Computed values

- BeSe (space group P4/nmm), +1% uniaxial strain along [100]: rVV10 (remark: without LO-TO splitting) highest optical phonon frequency at Γ 586 1/cm; vs measured: BeSe (F-43m): highest zone-centre phonon 501 cm⁻¹ (film, Raman scattering)
- InCsBr3 (space group Imm2), -4.5% biaxial strain in the (001) plane, other dimensions held: DFT (r2SCAN) (remark: without LO-TO splitting) highest optical phonon frequency at Γ 238 1/cm
- NbBiBa2O6 (space group C2/m): DFT (PBEsol) (remark: without LO-TO splitting) highest optical phonon frequency at Γ 739 1/cm
- Zn3CdS4 (space group Amm2), +1.6% biaxial strain in the (001) plane: DFT (PBEsol) (remark: without LO-TO splitting) highest optical phonon frequency at Γ 325 1/cm
- Cs4TlI4Cl (space group I4), +0.8% uniaxial strain along [100]: PET-OMAD-S (machine-learned potential) (remark: without LO-TO splitting) highest optical phonon frequency at Γ 112 1/cm
- Pb3HgS2Se2 (space group Pmm2): DFT (r2SCAN) (remark: without LO-TO splitting) highest optical phonon frequency at Γ 212 1/cm
- Al4As3Sb (space group Amm2): PET-MAD-S 1.6 (machine-learned potential) (remark: without LO-TO splitting) highest optical phonon frequency at Γ 370 1/cm
- InGa5NPBi4 (space group Pmm2), on the lattice of InGa5NPSb4: DFT (PBEsol) (remark: without LO-TO splitting) highest optical phonon frequency at Γ 598 1/cm